First-principles data

With WC, we obtain for Sc2Si [I4/mcm] a calculated band gap of 0.00 eV. With SCAN, we obtain for RbNa2BN2 [I4/mmm] (remark: doubtful) a hole mass (harmonic mean over directions) of 2.348 m_e. With PBEsol, we obtain for Al4AgTi5 [P4/mmm] (remark: without LO-TO splitting) a top optical phonon of 323 cm⁻¹. With r2SCAN, we obtain for CO2 [I-4m2] a static permittivity of 6.0. Experimentally, CO2 (Pa-3) has a static permittivity of 2.12 (polycrystal, 96% dense, time-domain reflectometry). Calculations on hexagonal close-packed Rh (at 12 GPa) with r2SCAN yield a resistivity at 300 K of 7.6 μΩ cm. When Rh (phase not stated) at ambient pressure is measured, the resistivity is 4.3 μΩ cm (around room temperature). With EAM (force field), we obtain for D022 TaNi3 [I4/mmm] (-2.4% biaxial strain in the (001) plane) a volume of 11.6 Å³ per atom. As measured, unstrained TaNi3 (I4/mmm) has a volume of 12.26 Å³/atom (diffraction). With LDA, we obtain for Cs2HgFBr3 [Immm] an energy of formation of -1.75 eV per atom. With LDA, we obtain for LiKGeF6 [P312] a mean electron mass of 0.70 electron masses. With PBEsol+DMFT, we obtain for Co5Cr [P-62m] (on the lattice of CrIr5) a largest lasting moment of a d shell in the paramagnet of 3.992 μB and a largest instantaneous moment of a d shell of 4.153 μB. With HSE06, we obtain for SnGaCu [Fmmm] a volume of 18.4 Å³ per atom. Calculations on As2O3 [P31c] with HSE06 yield a volume of 16.6 Å³ per atom. In the lab, As2O3 (P21/c) shows a volume of 15.30 Å³/atom (diffraction). Calculations on Zn2GeSiN4 [I-4] with LDA yield a calculated smallest direct gap of 2.822 eV. With MACE-MPA-0+D3(BJ) (machine-learned potential), we obtain for WHgZnO4 [Cc] a shear modulus (Hill average) of 25.80 GPa, a Young's modulus (Hill average) of 66.10 GPa, a highest zone-centre vibration of the computed cell of 840.3 cm⁻¹, an energy of mixing from Zn2WO4 and Hg2WO4 in the C2/c structure of -85.53 meV/atom, a Poisson's ratio (Hill average) of 0.281 and a longitudinal speed of sound in a polycrystal of 3.289 km/s. Calculations on PtAgMo [I4mm] (on the lattice of MoRhPt) with r2SCAN yield a resistivity times mean free path, ρλ (along c) of 14.47 10⁻¹⁶ Ω m². With HISS, we obtain for γ′-AlNi3 [Pm-3m] a lowest optical phonon at the zone centre (negative if imaginary) of 221.0 cm⁻¹. Calculations on HgMnS2 [Pmc21] with LDA (remark: not the ground state; doubtful: it includes the strain energy of another functional's geometry) yield an energy of formation of -0.19 eV per atom. Calculations on Ga2AlAg3O6 [C2/m] (on the lattice of Na3AlGa2O6) with PBEsol (remark: doubtful: the gap is so narrow that the bands may be crossed or inverted) yield a calculated band gap of 0.11 eV. With DD-r2SCANH, we obtain for P [R-3m] a calculated smallest direct gap of 4.965 eV. Measurements on P (orthorhombic layered black phosphorus, Cmce) find a band gap of 0.3 eV (electrical measurements). With r2SCAN, we obtain for SnAgBaNaTe2S2 [C2] a hole mass (harmonic mean over directions) of 0.982 m_e and a highest zone-centre vibration of the computed cell of 345.1 cm⁻¹. Calculations on IrRbS2 [R-3m] with PET-OMAD-S (machine-learned potential) yield a shear modulus (Hill average) of 42.18 GPa, a Young's modulus (Hill average) of 107.5 GPa, an elastic constant C11 of 166.0 GPa, an elastic constant C12 of 51.73 GPa, an elastic constant C13 of 46.67 GPa and an elastic constant C33 of 108.8 GPa. Calculations on CsCl-type AlCo with LDA yield a volume of 10.8 Å³ per atom. Calculations on GaSnTlF6 [P3] with r2SCAN (remark: without LO-TO splitting) yield a top optical phonon of 546 cm⁻¹. With HSE06, we obtain for Be2Cd2SeTe3 [Amm2] a volume of 26.8 Å³ per atom. With HSE06, we obtain for TaNbSi3C5 [P3m1] (remark: without LO-TO splitting) a top optical phonon of 824 cm⁻¹. With r2SCAN50, we obtain for Sr4SbTe2Cl [I4/mmm] (+2.4% biaxial strain in the (100) plane, other dimensions held) a calculated band gap of 3.94 eV. Calculations on ordered Mg0.75Zn0.25Se [Cm] with LDA yield a hole mass (harmonic mean over directions) of 0.391 m_e. With HSE06+D3(BJ), we obtain for Zr2SiAsTe2 [P-4m2] (+2.25% biaxial strain in the (001) plane) (remark: doubtful: it relaxed to a cell whose proportions differ from the given one's by over 8%) a volume of 20.2 Å³ per atom. Calculations on Zn6Se2TeS3 [P1] with HSE06 yield a calculated smallest direct gap of 2.561 eV. Calculations on BiTa2Li3O9 [P-3m1] with MACE-MPA-0 (machine-learned potential) (remark: without LO-TO splitting) yield a top optical phonon of 883 cm⁻¹. With SevenNet-l3i5 (machine-learned potential), we obtain for GaCu3Mg4 [P4/mmm] a bulk modulus of 64 GPa. With r2SCAN, we obtain for Hg4MgSTe4 [I-4m2] (-1.5% biaxial strain in the (001) plane) a strain normal to the (001) plane of 2.148 %. With PET-OMAD-S+D3(BJ) (machine-learned potential), we obtain for BeMg2Zn2Te5 [R3m] a volume of 27.7 Å³ per atom.